Calculations on trigonal Al1 As5 Ga5 P1 (space group P3m1) (+0.5% uniaxial strain along [1-100]) with revPBE yield a calculated VBM–CBM gap of 0.53 eV.
With HSE06@PBE, we obtain for a freestanding sheet of Cd1 I2 (-1.5% biaxial strain in its plane) a calculated VBM–CBM gap of 3.29 eV.
With HSE06@PBE, we obtain for monoclinic Ba1 O6 Pb1 Zr2 (space group Pm) (remark: doubtful: the step to a band edge, which was taken from another method's bands, may not hold here) a calculated VBM–CBM gap of 4.75 eV.
With r2SCAN, we obtain for In4AlPAs4 (space group Cm) (-3% biaxial strain in the (010) plane, other dimensions held) a calculated VBM–CBM gap of 0.98 eV.
Calculations on cubic pyrochlore Ca2Nb2O7 (+0.5% biaxial strain in the (110) plane) with WC yield a calculated VBM–CBM gap of 1.59 eV. When unstrained Ca2Nb2O7 (phase not stated) is measured, the band gap is 4.3 eV (powder).
With HSE06, we obtain for a sheet of Sn2Se3S a calculated VBM–CBM gap of 1.42 eV.
Calculations on orthorhombic Al1 Ga1 Pb1 Te4 (space group I222) with HSE06@PBE (remark: doubtful) yield a calculated VBM–CBM gap of 1.46 eV.
With rev-vdW-DF2, we obtain for rhombohedral Bi2 Ge1 I2 Sb2 (space group R-3m) (-0.8% biaxial strain in the (0001) plane) a calculated VBM–CBM gap of 0.30 eV.
Calculations on orthorhombic Ge2 O8 Si1 Sn1 (space group Pmmm) (-1% uniaxial strain along [010]) with HSE06@PBE yield a calculated VBM–CBM gap of 3.04 eV.
With HSE06@PBE, we obtain for InAl3O6 (space group R-3) (R-3 order with 12% unlike pairs) a calculated VBM–CBM gap of 5.04 eV.
With HSE06@PBE, we obtain for α-NaS (+2% biaxial strain in the (0001) plane, other dimensions held) a calculated VBM–CBM gap of 1.94 eV.
With PW91, we obtain for monoclinic Ba2 O6 Se1 Te1 (space group Pm) a calculated VBM–CBM gap of 3.15 eV.
With WC, we obtain for trigonal Al1 Ga1 N2 (space group P3m1) a calculated VBM–CBM gap of 2.63 eV.
Calculations on wurtzite SnC (space group P6_3mc) with HSE06@PBE yield a calculated VBM–CBM gap of 1.50 eV.
With PBE, we obtain for trigonal Co3 Mn2 Pd1 (space group P3m1) (remark: doubtful: the cell isn't fully relaxed) a calculated VBM–CBM gap of 0.00 eV.
Calculations on tetragonal Mo1 Nb1 Ru2 (space group P4/mmm) (+1.5% biaxial strain in the (100) plane, other dimensions held) with PBE yield a calculated VBM–CBM gap of 0.00 eV.
With PBE+D3, we obtain for hexagonal Li3 N1 (space group P6/mmm) (+1% biaxial strain in the (0001) plane) a calculated VBM–CBM gap of 1.10 eV. In the lab, unstrained Li3 N1 (P6/mmm) shows a band gap of 2.2 eV (300 K).
With HSE06, we obtain for trigonal As2 Ga1 In1 (space group P3m1) a calculated VBM–CBM gap of 0.16 eV. Experimentally, Ga0.5In0.5As (alloy, F-43m) has a band gap of 0.75 eV.
Calculations on trigonal Mg1 O2 Zn1 (space group P3m1) with PBE0 yield a calculated VBM–CBM gap of 4.22 eV. In experiments on Mg1 O2 Zn1 (alloy, P63mc), the band gap is 4.5 eV (film).
With r2SCAN, we obtain for SnSi2CGe2 (space group Imm2) a calculated VBM–CBM gap of 0.00 eV.
With HSE06@PBE, we obtain for cubic K2 Nb1 O6 Ta1 (space group Fm-3m) a calculated VBM–CBM gap of 3.71 eV. In experiments on KTa0.5Nb0.5O3 (alloy), the band gap is 3.6 eV.
Calculations on wurtzite MgO (space group P6_3mc) (+1.6% uniaxial strain along [0001]) with HSE06@PBE yield a calculated VBM–CBM gap of 5.12 eV. When unstrained MgO (Fm-3m) is measured, the band gap is 7.8 eV (direct).
Calculations on a freestanding sheet of Bi1 Cl4 Li1 with HSE06@PBE yield a calculated VBM–CBM gap of 3.84 eV.
Calculations on trigonal As1 Ga1 In1 Sb1 (space group P3m1) with PBE0 (remark: doubtful: the run may have ended in a false, metastable or unconverged electronic or spin state) yield a calculated VBM–CBM gap of 0.60 eV.